At the HSE06@PBE level, Ge3SiO8 (P2/m) (-0.8% uniaxial strain along [001]) shows a theoretical electronic band gap of 3.7 eV.
According to DFT-PBE, Ti4Ru2CN (P-3m1) has a theoretical electronic band gap of 0.0 eV.
At the HSE06@PBE level, GaIn$_3$S$_6$ (R3, No. 146) shows a theoretical electronic band gap of 1.0 eV.
At the PBE0@PBE level, GePb$_2$O$_6$ (C2, No. 5) shows a theoretical electronic band gap of 2.0 eV.
According to DFT-PBEsol, baddeleyite-type TaNO (-1.5% biaxial strain in the (001) plane) has a theoretical electronic band gap of 1.8 eV. Experiment gives unstrained TaNO (P21/c) a band gap of 2.4 eV (powder, metal-loaded photocatalyst).
At the DFT-PBE level, NbTaLi$_2$O$_6$ (R$\bar{3}$, No. 148) shows a theoretical electronic band gap of 2.9 eV.
At the DFT-PBE level, trigonal tellurium (P3$_1$21, No. 152) (+1.5% biaxial strain in the (10-10) plane, other dimensions held) (remark: doubtful: the gap is so narrow that the bands may be crossed or inverted) shows a theoretical electronic band gap of 0.1 eV. Experiment gives unstrained Te (P3121) a band gap of 0.33 eV (0 K).
According to RPBE, L10 NiPt (P4/mmm) (no spin) has a theoretical electronic band gap of 0.0 eV. Experiment gives Pt0.5Ni0.5 (alloy, disordered fcc, Fm-3m) a band gap of 0 eV (a metal, no gap).
According to HSEsol, Cr2AlTaSe6 (R3) has a theoretical electronic band gap of 0.0 eV.
According to DFT-PBE, Al$_2$AgNiBe$_2$ (Pm, No. 6) (at 12 GPa) has a theoretical electronic band gap of 0.0 eV.
According to GW (G0W0@LDA), gallium nitride (P$\bar{6}$m2, No. 187) has a theoretical electronic band gap of 2.2 eV. Experimentally, GaN (wurtzite, P63mc) has a band gap of 3.5 eV (300 K).
According to HSE06@PBE, GaAuCl$_4$ (C2/m, No. 12) (at 3 GPa) has a theoretical electronic band gap of 3.2 eV.
According to HSEsol, WTiLi$_2$O$_6$ (R3, No. 146) (at 6 GPa) has a theoretical electronic band gap of 5.0 eV.
At the DFT-PBEsol level, FeCo2Ni (Pmm2) shows a theoretical electronic band gap of 0.0 eV.
At the GW (G0W0@PBE) level, cubic SrTiO3 (Pm-3m) shows a theoretical electronic band gap of 3.3 eV. Experimentally, it has a band gap of 3.3 eV (perovskite).
At the PW91 level, α-PbO2-type germanium dioxide shows a theoretical electronic band gap of 1.5 eV. Experiment gives GeO2 (amorphous) an optical gap of 5.6 eV (absorption edge, fused glass).
At the GW (G0W0@PBE) level, Al$_4$Se$_3$S (P3m1, No. 156) shows a theoretical electronic band gap of 2.0 eV.
According to r2SCAN+rVV10, WNbSe$_2$Te$_2$ (P3m1, No. 156) (-3% biaxial strain in the (0001) plane) has a theoretical electronic band gap of 0.0 eV.
At the vdW-DF-cx level, Ge6SiC5 (Cm) shows a theoretical electronic band gap of 0.0 eV.
At the DFT (r2SCAN) level, PbSn$_3$SeS$_3$ (Imma, No. 74) shows a theoretical electronic band gap of 0.0 eV.
According to DFT-PBEsol, Ru$_2$NiPt (C2/m, No. 12) has a theoretical electronic band gap of 0.0 eV.
According to DFT (LDA), tetragonal copper(I) sulfide has a theoretical electronic band gap of 0.8 eV. When Cu2S (P21/c) is measured, the band gap is 1.2 eV (indirect).
At the HSE06@PBE level, Ba3Zr2SnO9 (P4/mmm) (at 3 GPa) shows a theoretical electronic band gap of 4.5 eV.
At the DFT-PBEsol level, AuCdP$_3$ (C2/m, No. 12) (-3% biaxial strain in the (010) plane, other dimensions held) shows a theoretical electronic band gap of 0.0 eV.